Simulation summary

At the rVV10 level, an isolated sheet of ordered WSe₀.₅Te₁.₅ (Pmc2₁) (2L) shows a calculated Eg (direct) of 0.860 eV. At the PBEsol level, As₄Ga₂SiZn (I4̄2m) shows a compression modulus of 72 GPa. According to PBEsol, a (101̄0)-oriented Ga₂Pd₂YZn surface (P3̄m1) (11.0 Å slab) has a near-Fermi-level density of states (DOS, window half-width ≈ 0.2 eV) of 0.544 states/eV per atom. According to PBEsol, a (110)-oriented AgAl₃Cu surface (I4mm) (11.9 Å slab) has a vacuum work function of 4.5 eV. According to SCAN+rVV10, PdSnSe2 (R-3m) has a calculated band-gap energy of 0.0 eV. At the PBEsol level, the (101) surface of HfTi2Si2 (P4/mbm) (10.5 Å film) shows a γ_surf of 2.6 J m-2. At the r2SCAN+D3(BJ)-ATM level, neutral Va_{Sc} in O₁₂ReSc₆ (R3̄) (38 atoms per supercell) shows a net μ_spin per cell of 1 μB and a highest spin moment of any atom of 0.694 μB. According to PBEsol, a (101̄1)-oriented Al₄Cu surface (R3̄m) (12.1 Å slab) has a vacuum work function of 4.3 eV. According to r²SCAN, the (10-10) surface of Sc6ZnTe2 (P-62m) (6.7 Å film) has a γ_surf of 0.9 J m-2. According to PBEsol, a (100)-oriented CHf₂N₂Nb₂ surface (Imm2) (11.0 Å slab) has a near-Fermi-level density of states (DOS, window half-width ≈ 0.2 eV) of 0.441 states/eV per atom. According to v2-sregTM, AuCaIn₂ (Cmcm) (remark: doubtful) has a near-Fermi-level density of states (DOS, window half-width ≈ 0.2 eV) of 0.327 states/eV per atom. According to MACE-MPA-0 (machine-learned potential), AsAuCuK₄P (Cm) has a formation energy of -0.4 eV atom⁻¹. At the r²SCAN level, a (100)-oriented O₄TiV surface (Pmma) (3.8 Å slab) shows a magnetic moment of 0.2 μB/atom. At the PBEsol+D3 level, neutral Va_{In} in a sheet of InS₃Si (30 atoms per supercell) (remark: doubtful) shows a vacuum work function of 5.2 eV. At the SOGGA level, LuNi (Pnma) (remark: doubtful: it includes the strain energy of another functional's geometry) shows a formation energy of -0.4 eV atom⁻¹. In the lab, LuNi (Pnma) shows a formation enthalpy of -94.59 kJ/mol, or -0.4902 eV/atom (powder, high-temperature direct synthesis calorimetry). According to BEEF-vdW, Al_{In} (site 3 of 3) in In₆Ni (P4/mmm) (1 in every 24 substituted) (remark: doubtful: it includes the strain energy of another functional's geometry) has a substitution energy of 0.1 eV.